Compound; Symmetry; Case; expt.; Theory; Remark; Calculated minimum direct band gap [eV]
ε-indium monoselenide; P-6m2, #187; (0001) in-plane biaxial strain of -3%; unstrained InSe (P-6m2): band gap = 1.31 eV (4 K, near-band-edge photoluminescence peak); DFT-LDA; -; 0.713
Pb3SnTi2O9; P4/mmm; -; -; DFT (PBE); -; 1.747
alpha-alumina; R-3c, #167; -; band gap = 8.7 eV (α, single crystal); hybrid DFT (HSE06); -; 7.684
CdZn3S4; P3m1; +2.4% uniaxial strain along [1-100], other dimensions held; Cd0.25Zn0.75S (alloy, P63mc): band gap = 3.2 eV (film, optical absorption); DFT (r2SCAN); -; 2.004
corundum-type indium oxide; -; (0001) in-plane biaxial strain of -2.4%; unstrained In2O3 (Ia-3): band gap = 2.6 eV; DFT (PBEsol); -; 1.217
3C-silicon carbide; -; at 6 GPa; SiC (3C, F-43m) at ambient pressure: smallest direct gap = 6.0 eV (298 K); GW (G0W0 from PBEsol); -; 5.632
MgZn3S2Se2; Pm; +1.2% shear strain between [001] and [100]; -; DFT (PBEsol); -; 1.475
NaNbO2S; P4/mmm, #123; at 10 GPa; -; BLYP; -; 0.890
LuAuH2F2; R3m; on the lattice of LuAgH2F2; -; PBE+D3(BJ); doubtful: the gap is so narrow that the bands may be crossed or inverted; 0.308
ZrO2; Pca21; -; ZrO2 (monoclinic, P21/c): smallest direct gap = 5.3 eV (electron energy loss spectroscopy); HSE06@PBE; -; 6.092
HfSnS4; Imma, #74; -; -; hybrid DFT (HSE06); -; 1.115
TiPtS2Se2; P2/m, #10; -; -; rev-vdW-DF2; doubtful: the gap is so narrow that the bands may be crossed or inverted; 0.187
lanthanum lutetium oxide (LaLuO3); P3m1, #156; -; LaLuO3 (Pnma): optical gap = 5.6 eV (at an unstated temperature, on a single crystal); GW (G0W0 from PBE); doubtful: the result may have an error that comes from the set-up or the analysis; 4.908
ZnSn3O4; P4mm, #99; -; -; LAK; -; 1.978
MgSnO2; P4mm, #99; -; -; HSE06@PBE; -; 2.814
MgPbZnS3; P3m1, #156; at the lattice parameters of MgCdZnS3; -; HSE03; -; 2.038
Ge6STe5; P1, #1; (001) in-plane biaxial strain of +1%; -; HSE06@PBE; -; 0.871
Hf3ZrO8; I-42m, #121; -; -; DFT-LDA; -; 4.294
cubic perovskite lead titanate; -; -; -; PBE+U; -; 2.063
Ag2TaNbO6; R3, #146; -; -; HSE06@PBE; -; 4.069
spinel magnesium scandium sulfide; -; biaxially strained by +3% in the (001) plane, cell otherwise fixed; unstrained MgSc2S4 (Fd-3m): band gap = 3.0 eV (powder, 300 K, optical); DFT (PBEsol); -; 1.497
InGa3Se2S2; P3m1, #156; at 1.5 GPa; -; GW (G0W0 from PBE); -; 1.880
CaBi2O4; Imma, #74; -; -; BLYP; -; 1.959
K4NaCl5; C2/m, #12; (001) in-plane biaxial strain of +2%; -; HSE06@PBE; -; 6.157